Simulation summary

YZn2Ga in Cmcm was studied in PBEsol, where its average volume per atom equals 17.7 Å³/atom. Ag3AsSe3 in R3c, #161 was studied in r2SCAN, where its average volume per atom equals 23.9 Å³/atom. When it is measured, the volume is 23.06 Å³/atom (diffraction). Within r2SCAN, CsHg2AlTe4 in I222, #23 is found to have a Debye characteristic temperature from elastic data of 111.6 K. Within r2SCAN, Ca2OPo in P4/nmm, #129 is found to have an average volume per atom of 24.0 Å³/atom. Within PET-OMat-S (machine-learned potential), Li4Cu3 in I4/mmm is found to have a formation energy of -0.02 eV per atom. Mo4Ag in I4/m, #87 was studied in BEEF-vdW, where its formation energy equals 0.38 eV per atom. Within r2SCAN+rVV10, LaInH6 in R-3m, #166 is found to have an average volume per atom of 10.8 Å³/atom. HgSnSeTe in P63mc, #186 was studied in rev-vdW-DF2, where its average volume per atom equals 33.7 Å³/atom.